First-principles data

Compound & Space group & System & Theory & Cell volume per atom [Å3/atom] & observed \\
\hline
LaCdGa & P6₃/mmc & - & HISS & 26 & - \\
C₂₂H₂₅Br₂NO₂S₂Si & P1̄ & - & rVV10 & 11 & volume 11.69 Å³/atom (293 K, diffraction) \\
Fe₃Co₆Ni₂Pd₄ & Cm & Cm ordering, 67% unlike pairs & DFT-r2SCAN & 12 & - \\
MgTaCo4Ga2 & P4/mmm & - & DFT-PBEsol & 12 & - \\
Ru₁₀CuPd & P6̄m2 & - & DFT-PBEsol & 13 & - \\
SnTi2S2Se4 & P3m1 & - & r2SCAN+rVV10 & 23 & - \\
Rh₄BiP₃S₄ & R3 & P1 ordering, 50% unlike pairs & PET-OMAD-S+D3(BJ) (machine-learned potential) & 15 & - \\
BeZn₂Se₂Te & P3m1 & - & DFT-HSE06 & 23 & - \\
GeSi4C7 & Amm2 & - & rev-vdW-DF2 & 13 & - \\
Ta2Ru & C2/m & -1.2% uniaxial strain along [100] & DFT-HSE06 & 16 & - \\
Zr3TaIn2C2 & P3m1 & - & DFT-PBEsol & 17 & - \\
Au2CuSn & Fm-3m & at 4 GPa & LAK & 18 & - \\
CdAg₃ & Cmcm & - & SOGGA & 17 & - \\
CrSi (chromium monosilicide) & P2₁/c & - & SOGGA & 12 & CrSi (P213): volume 12.33 Å³/atom (diffraction) \\
RhCo₂ & Fd3̄m & - & MACE-MPA-0 (machine-learned potential) & 12 & - \\
rocksalt hafnium monocarbide & Fm3̄m & - & DFT-r2SCAN & 12 & - \\